Calculated properties

crystal	symmetry	case	experiment	method	ionization potential (IP) [eV]
α-tin selenide	-	ultrathin sheet, 2 layers	SnSe (orthorhombic (GeS-type, Pnma)): ionisation energy = 4.92 eV ((100) face, XPS secondary cut-off)	r²SCAN	4.63
potassium bismuth sulfide(101̄0)	R3̄m	4.8 Å film	-	r²SCAN	4.21
OPb₂S	-	ultrathin sheet	-	WC	4.18
As₂CdRbY(010)	Cmc2₁	7.5 Å film	-	PBE+rVV10L	3.44
strontium sulfide	-	slab model of the (110) surface, about 8 Å thick	-	optB88-vdW	4.40
Li2SnN2	P-3m1	(11-20) surface, 8.1 Å film	-	r²SCAN	4.43
Sb2TeS2	-	sheet	-	r²SCAN	5.21
CuPt-ordered GaP₀.₅As₀.₅(112̄0)	R3m	5.8 Å film	-	PBEsol	5.19
In3GaP4	Cm	(010) surface, 10.2 Å film	-	PBE+D3	5.27
cadmium chloride	R3̄m	ultrathin sheet, 1 layer	-	r²SCAN+D3(BJ)	8.37
Al₂As₂InSb(100)	Imm2	6.3 Å film	-	LDA	5.06
zinc-blende InSb	F-43m	(110) surface, 11.7 Å film	ionisation energy = 4.84 eV (single crystal, (110) face, 1x1 surface)	TPSS	4.53